When hexagonal MgCu₂ (P6₃/mmc, #194) is calculated with DFT-r2SCAN, the magnetic moment is 0.00 Bohr magnetons per atom. In the lab, S (Fddd) shows a volume of 25.52 Å³/atom (diffraction). We ran HSE06+D3 on cyclodecasulfur (elemental sulfur) (C2/c, #15) and found that its volume is 24.6 Å³/atom. We ran DFT-r2SCAN on Y2WN4 (Pnma) and found that its magnetic moment is 0.00 Bohr magnetons per atom. When the (111̄) monoclinic PbAuF₅ surface (C2/c, #15) is calculated with r2SCAN+rVV10, the surface formation energy is 0.37 J/m².